According to r2SCAN, Y3Lu3WO12 (yttrium lutetium tungsten oxide) [R3] has a density of 7.770 g/cm³, a mean distance to the nearest neighbour of 2.078 Å, a lattice constant a of 9.680 Å, a lattice constant c of 9.222 Å, a mean distance from Y to its 7 nearest neighbours of 2.340 Å and a mean distance from Lu to its 7 nearest neighbours of 2.311 Å.

At the BLYP level, AlAsO4 [F-43m] shows a lowest optical phonon at the zone centre (negative if imaginary) of -113.3 cm⁻¹.

Experiment gives K2PdC2 (P-3m1) an optical gap of 2.55 eV (at the absorption edge's inflection point, at an unstated temperature, by diffuse reflectance, on a powder). At the evGW@r2SCAN level, K2PdC2 [P-3m1] shows a calculated band gap of 2.66 eV.

According to HSE06, NiP2O6 [C2/m] (on the lattice of NiV2O6) (remark: doubtful: this method may have relaxed the cell to another structure than the given one) has a calculated band gap of 4.27 eV.

At the PET-OMAD-S (machine-learned potential) level, SnGe5S2Te4 [Cm] shows a lowest optical phonon at the zone centre (negative if imaginary) of 42.59 cm⁻¹.

As measured, KLaO2 (R-3m) at ambient pressure has a volume of 18.49 Å³/atom (diffraction). At the PBEsol level, KLaO2 (potassium lanthanum oxide) [R-3m] (at 7.5 GPa) shows a volume of 16.6 Å³/atom.

At the LDA level, Ag2LiRhH6 (silver lithium rhodium hydride) [Fm-3m] shows a bulk modulus of 90 GPa.

At the r2SCAN level, CaFeOS [Cmc2_1] (on the lattice of CaCoOS) shows a mean distance to the nearest neighbour of 2.069 Å and a mean distance from the Fe site to its first shell of neighbours of 1.852 Å.

At the PET-OMAD-S+D3(BJ) (machine-learned potential) level, ordered Sn0.5Ge2.5N4 [Pm] shows a volume of 12.7 Å³/atom.

According to LDA, Sc2VPO8 [I-4m2] has a volume of 10.8 Å³/atom.

According to r2SCAN, Lu3AlC2F4 [Cm] has a formation energy of -2.46 eV/atom.

At the DD-RSH-CAM level, SrCa2Sb2 (strontium calcium antimonide) [P-3m1] shows a calculated smallest direct gap of 2.390 eV.

According to r2SCAN, Cu2HgGeTeS2Se [Cm] has a mean distance from S to its 4 nearest neighbours of 2.392 Å and a mean distance from Te to its 4 nearest neighbours of 2.614 Å.

According to r2SCAN, cuprite Cu2O (+3% uniaxial strain along [110]) has an energy relative to the unstrained cell of 0.755 meV/atom and a uniaxial stress, positive in tension of 0.688 GPa.

At the PBEsol level, half-Heusler ZrRuTe (remark: doubtful) shows a static dielectric constant of 27.0.

According to r2SCAN, ordered CuBS1.5Se0.5 [C2] (+2% biaxial strain in the (001) plane, other dimensions held) has a calculated band gap of 1.86 eV.

At the HSE12 level, HfRh2Pt intermetallic [P4/mmm] (remark: without LO-TO splitting) shows a highest zone-center phonon frequency of 225 cm-1.

According to GFN1-xTB (tight binding), Ga3Al2BAs6 [P3m1] (+1.6% biaxial strain in the (0001) plane, other dimensions held) has a lowest optical phonon at the zone centre (negative if imaginary) of 33.45 cm⁻¹.

As measured, CrAu4 (Au4X structure, I4/m) has an ordered moment of 3.2 μB (for Cr, literature magnetic measurement). According to MS-PBEl, CrAu4 intermetallic [C2/m] has a density of states within about 0.4 eV of the Fermi level of 0.417 states/eV per atom and a largest spin moment on one atom of 3.712 μB.

According to revTPSS, Y2RuNi3 [R-3m] has a volume of 15.4 Å³/atom.

Measurements on unstrained NbAs (non-centrosymmetric body-centred tetragonal (NbAs type), I41md) find a highest zone-centre phonon of 268.2 cm⁻¹ (single crystal, 300 K, polarized micro-Raman). At the N12 level, NbAs (niobium arsenide) [I4_1md] (+3.6% shear strain between [100] and [001]) (remark: without LO-TO splitting) shows a highest zone-center phonon frequency of 291 cm-1.

According to rev-vdW-DF2, BaCuSn3 intermetallic [I4mm] has a volume of 28.1 Å³/atom.

According to r2SCAN+rVV10, ordered GaTe0.5S0.5 [R3m] has a hole mass (harmonic mean over directions) of 0.417 m_e.

According to r2SCAN+D3(BJ), Pd3TeS3Se2 [Cm] has a formation energy of -0.32 eV/atom.